Computed values

Formula	Symmetry	System	Method	Remark	Result	lab value
zirconium titanium silicide ZrTiSi2	Pmmm	under 8 GPa pressure	PBE	doubtful: the k-mesh, or the interpolation on it, may be too coarse	electronic density of states near the Fermi level (within about 0.2 eV) 0.484 states/eV per atom; mean carrier speed at the Fermi energy 5.143 10⁵ m/s	-
SrCaTiSnO6	Pmmm	under 2.5 GPa pressure	rigid-ion Morse (force field)	-	volume 12.3 Å3/atom	-
Mo-W compound MoW3	Fm-3m	-	PBE	doubtful	mean carrier speed at the Fermi energy 5.244 10⁵ m/s	-
Mo-Ag compound Mo3Ag	Pm-3n	-	PET-OMat-S (machine-learned potential)	-	bulk modulus B 209 GPa	-
TiWSn6	C2/m	-	PET-OMat-S (machine-learned potential)	without LO-TO splitting	maximum zone-center phonon frequency (no LO-TO splitting) 180 cm^-1	-
Cr4CN3	Cmmm	-	PBEsol	-	density ρ 6.552 g/cm^3; mean NN distance 2.004 Å; unit cell dimension a 5.735 Å; length of lattice vector b 8.094 Å; cell length c 2.861 Å; mean distance between the chromium site and the 6 closest atoms 2.025 Å	-
bismuth chromite (BiCrO3)	R32	uniaxial strain ∥ [0001]: -1%	PET-OMat-S (machine-learned potential)	without LO-TO splitting	maximum zone-center phonon frequency (no LO-TO splitting) 588 cm^-1	-
TiZrCN	P4/mmm	+3% strain along [100], no Poisson relaxation	PBEsol	-	frequency of the lowest Γ-point optical mode (negative values denote imaginary frequencies) 211.0 cm^-1	-
hexagonal germania	-	under biaxial strain of +3% in the (0001) plane, other dimensions fixed	SevenNet-0 (machine-learned potential)	-	strain energy 5.514 meV per atom; average in-plane stress (tensile positive) 1.956 GPa	-
SiGe5C2	P3m1	-	r²SCAN+rVV10	-	density ρ 4.768 g/cm^3; mean NN distance 2.163 Å; unit cell dimension a 3.721 Å; cell length c 12.06 Å; mean distance between the silicon site and the 4 closest atoms 2.342 Å	-
CaSi6N8	Imm2	-	PBEsol+D3(BJ)	-	ΔHf -1.42 eV atom⁻¹	-
WSSe	P-6m2	-	HSE06@PBE	-	calculated minimum direct band gap 1.528 eV	WSSe (alloy, P63/mmc): optical gap 1.77 eV (1 layer, micro-photoluminescence peak)
tungsten molybdenum oxide WMoO6	P4/mmm	-	PET-OMat-S (machine-learned potential)	-	bulk modulus B 206 GPa	-
BAl2N3	I-4m2	-	HSE06@PBE	-	calculated E_gap 4.31 eV	-
BaPd2PGe	P4mm	-	PBEsol	-	frequency of the lowest Γ-point optical mode (negative values denote imaginary frequencies) 94.01 cm^-1	-
HfZrGe2O8	P2	-	PBE	-	ΔHf -2.43 eV atom⁻¹	-